Benchmark for Heusler Co2FeSi

### Formation energy
| source | value | notes |
|---|---|---|
| PET-OMATPES (a learned potential that was trained on r2SCAN), at its own relaxed structure and not DFT's | -0.429 eV/atom | calculated |
| PBE0 | -0.498 eV/atom | calculated |
| r2SCAN+rVV10 | -0.429 eV/atom | calculated |
| HSE06 | -0.55 eV/atom | calculated |
| LDA | -0.386 eV/atom | calculated |
| r2SCAN | -0.416 eV/atom | calculated |
| HSEsol | -0.531 eV/atom | calculated |
| PET-OMat-S (machine-learned potential) | -0.367 eV/atom | calculated |
| PBE | -0.359 eV/atom | calculated |
| MS2 | -0.37 eV/atom | calculated |
| PBEsol | -0.393 eV/atom | calculated |
| MACE-MPA-0 (a learned potential that was trained on PBE), at its own relaxed structure and not DFT's | -0.352 eV/atom | calculated |
| revPBE+D3 | -0.457 eV/atom | calculated |
| OFR2 | -0.375 eV/atom | calculated |
| lab | -154 kJ/mol, or -0.398 eV/atom | formation enthalpy, powder, 298 K, high-temperature direct synthesis calorimetry |

### Lattice constant a
| source | value | notes |
|---|---|---|
| BLYP | 5.708 Å | calculated |
| r2SCAN | 5.6 Å | calculated |
| PBE | 5.62 Å | calculated |
| PBEsol | 5.548 Å | calculated |
| r2SCAN+D3 | 5.576 Å | calculated |
| r2SCAN+rVV10 | 5.586 Å | calculated |
| HSE06 | 5.615 Å | calculated |
| HSE06+D3 | 5.548 Å | calculated |
| LDA | 5.484 Å | calculated |
| PBE0 | 5.612 Å | calculated |
| optB86b-vdW | 5.59 Å | calculated |
| PBE+D3 | 5.566 Å | calculated |
| RPBE | 5.673 Å | calculated |
| vdW-DF3-opt2 | 5.586 Å | calculated |
| lab | 5.64 Å | Heusler |
| lab | 5.658 Å | - |

### Net moment
| source | value | notes |
|---|---|---|
| PBEsol+SOC | 1.297 μB/atom | calculated |
| revPBE | 1.395 μB/atom | calculated |
| B3LYP | 1.5 μB/atom | calculated |
| PBE | 1.356 μB/atom | calculated |
| r2SCAN | 1.495 μB/atom | calculated |
| PBEsol | 1.316 μB/atom | calculated |
| PBE+D3 | 1.345 μB/atom | calculated |
| r2SCAN+D3 | 1.492 μB/atom | calculated |
| r2SCAN0 | 1.5 μB/atom | calculated |
| WC | 1.309 μB/atom | calculated |
| PBE0 | 1.5 μB/atom | calculated |
| HSE06 | 1.5 μB/atom | calculated |
| LDA | 1.212 μB/atom | calculated |
| PW91 | 1.29 μB/atom | calculated |
| lab | 1.5 μB | saturation moment per atom, L2_1 Heusler |
| lab | 1.477 μB | saturation moment per atom, L2_1, 10.2 K |